Simulation summary

inverse spinel magnesium ferrite (Imma, no. 74) was studied in r2SCAN+U, where its rigidity modulus equals 83.4 GPa, its Young modulus equals 217 GPa, its Poisson coefficient equals 0.30, its density equals 4.52 g/cc, its inverse volume compressibility equals 184 GPa and its elastic anisotropy index Aᵁ equals 0.27. Experiment gives MgFe2O4 (alloy, Fd-3m) a shear modulus of 80.1 GPa (ultrasonics at 300 MPa). Experiment gives MgFe2O4 (inverse spinel, Fd-3m) a bulk modulus of 182 GPa (powder). Experiment gives MgFe2O4 (spinel, Fd-3m) a density of 4.52 g/cm³ (X-ray density).
Within HSE06, C6H6CuIN2O (P2_1/c, no. 14) is found to have a theoretical band gap of 2.40 eV.
The 119Sn Mössbauer effect in FeSnCl4 (P2_1/c, no. 14) was studied in r2SCAN+rVV10, where its Sn isomer shift relative to CaSnO3 or SnO2 equals 4.09 mm/s, its electric quadrupole splitting at the tin nucleus equals 0.71 mm/s, its principal component of the electric field gradient at the tin site equals -8.45 ×10²¹ V/m² and its asymmetry parameter of the electric field gradient at Sn equals 0.31.
Cu(OH)F (P21/c) was studied in r2SCAN+U+rVV10, where its antiferromagnetic ordering temperature equals 8.3 K, its mean-field ordering temperature equals 16 K, its Θ_CW equals 11 K, its energy width of the spin-wave spectrum equals 16 meV, its maximum magnon velocity equals 0.92 km s⁻¹ and its min. magnon speed equals 0.33 km s⁻¹.
Within r2SCAN+U, BaCoO2Cl (Cmcm) is found to have a 3p orbital population per Cl atom (occupied states) of 5.8 and a centre of gravity of the occupied Cl 3p states with respect to the top of the valence band of -1.82 eV.
EuCrO4(OH) (P2_1/c, no. 14) was studied in r2SCAN, where its 2p orbital population per O atom (occupied states) equals 4.7, its centre of gravity of the occupied O 2p states with respect to the top of the valence band equals -2.20 eV, its 1s orbital population per H atom (occupied states) equals 0.3 and its centre of gravity of the occupied H 1s states with respect to the top of the valence band equals -5.08 eV.
LiTaH4 (P4/mmm, no. 123) was studied in r2SCAN, where its ħω_p equals 3.15 eV, its Fermi-surface rms average of v_F equals 7.27 ×10⁵ m/s, its product of resistivity and mean free path equals 39.6 ×10⁻¹⁶ Ω m², its minimum plasma frequency equals 1.20 eV, its Drude plasma energy (maximum over directions) equals 3.76 eV and its resistivity–mean free path product along the best axis equals 28.4 ×10⁻¹⁶ Ω m².
Sn4SbTe3 (I4/mmm, no. 139) was studied in r2SCAN+rVV10, where its R(450 nm) equals 75 %, its R(550 nm) equals 72 %, its R(633 nm) equals 75 % and its R(650 nm) equals 75 %.
Within r2SCAN with spin–orbit coupling, C10H20F2N2O2Si2 (P2_1/c, no. 14) is found to have a spin-orbit-induced spin splitting in the valence band of 0.00 meV, a linear-in-k valence-band spin-splitting parameter of 0.00 eV Å, a SOC-induced conduction-band spin splitting of 0.00 meV and a k-linear conduction-band spin-splitting coefficient of 0.00 eV Å.
Within r2SCAN, La2Pd3Zn (Fmmm, no. 69) is found to have an interband contribution to ε_2 at 0.5 eV of 49, an interband contribution to ε_2 at 0.75 eV of 37, an interband contribution to ε_2 at 1 eV of 34, an interband contribution to ε_2 at 1.25 eV of 22, an interband contribution to ε_2 at 1.5 eV of 17 and an interband contribution to ε_2 at 2 eV of 14.
Within r2SCAN, Nb3InSn (P2_1/m, no. 11) is found to have a 5s orbital population per Sn atom (occupied states) of 1.2, an E_F-referenced center of mass of the occupied Sn 5s partial DOS of -8.26 eV, a 5p orbital population per Sn atom (occupied states) of 2.7 and an E_F-referenced center of mass of the occupied Sn 5p partial DOS of -3.51 eV.
AcZnSnH (P3m1, no. 156) was studied in r2SCAN, where its principal component of the electric field gradient at the tin site equals -6.86 ×10²¹ V/m², its asymmetry parameter of the electric field gradient at Sn equals 0.00, its principal component of the electric field gradient at the hydrogen site equals 0.137 ×10²¹ V/m², its asymmetry parameter of the electric field gradient at H equals 0.00, its magnitude of C_Q(H) equals 0.0095 MHz and its highest zero-field quadrupole resonance frequency of the H nuclei equals 0.0071 MHz.